compound  space group  system  functional  theoretical Eg [eV]  experimental value
Mg₂Ir₃Zn₃(010) surface  Amm2, #38  11.8-Å-thick slab  HSE  0.00  -
SrPtIn(010) surface  Pnma, #62  4.5-Å-thick slab  TM  0.00  -
Pd₈AuSn₂(110) surface  C2/m, #12  7.8-Å-thick slab  GGA-PBEsol  0.00  -
CoNi₅Zn₆(010) surface  Cmmm, #65  11.6-Å-thick slab  r²SCAN  0.00  -
Mg₂Hg₂Zn₃CdS₈  Pm, #6  -  r²SCAN  1.37  -
YbNi₄As₂(001) surface  P4₂/mnm, #136  9.2-Å-thick slab  r2SCAN+rVV10  0.00  bulk YbNi4As2 (P42/mnm): band gap 0 eV (a metal, no gap)
NiAlGe(110) surface  F4̄3m, #216  9.9-Å-thick slab  HSE  0.00  -
Y₃ZnGa₃Ge₂(101̄0) surface  P6̄2m, #189  18.3-Å-thick slab  WC  0.00  -